Computed values

With r2SCAN meta-GGA, we obtain for MgHg4S5 in I-4m2 an enthalpy of formation of -0.51 eV per atom.

Calculations on BeZn3Se2Te2 in Pmm2 with r2SCAN meta-GGA yield a lowest ω_opt(Γ) (< 0 if imaginary) of 51.38 cm^-1.

Calculations on zirconium copper germanide (ZrCuGe) in P6_3/mmc with PET-OMat-S (machine-learned potential) yield a lowest ω_opt(Γ) (< 0 if imaginary) of 73.65 cm^-1.

Calculations on InGa2BN4 in Pm with DFT (PBEsol) yield an enthalpy of formation of -0.28 eV per atom.

With GFN1-xTB (tight binding), we obtain for ordered AgBr0.2I0.8 in I4/mmm (-1% biaxial strain in the (110) plane) a volume per atom of 27.9 Å^3/atom.

With DFT (PBEsol), we obtain for BaVPO6 in P312 an enthalpy of formation of -2.50 eV per atom.

With SevenNet-0 (machine-learned potential), we obtain for Mg2SiSe4 in Fd-3m an enthalpy of formation of -0.81 eV per atom.

Calculations on NbRh in P4/mmm with BEEF-vdW yield a DOS within ~0.2 eV of EF of 0.866 states/eV per atom and a mean magnitude of the group velocity on the Fermi surface of 5.853 10⁵ m/s.

Calculations on strontium magnesium phosphide (SrMg2P2) in I4/mmm with HSE03 yield a volume per atom of 22.6 Å^3/atom.

Calculations on indium monotelluride in R-3m with PBE0 yield a theoretical bandgap energy of 1.41 eV. In the lab, InTe (I4/mcm) shows a band gap of 0.22 eV (polycrystal, optical absorption).

With DFT (PBEsol), we obtain for strontium gallium phosphide (SrGaP) in P4/nmm (on the lattice of SrSnP) an average nearest-neighbor distance of 2.537 angstrom and a mean distance between the Ga site and its first-shell neighbors of 2.277 angstrom.

Calculations on GaSc3AlN5 in P1 with DFT (PBEsol) yield a bulk elastic modulus of 162 GPa.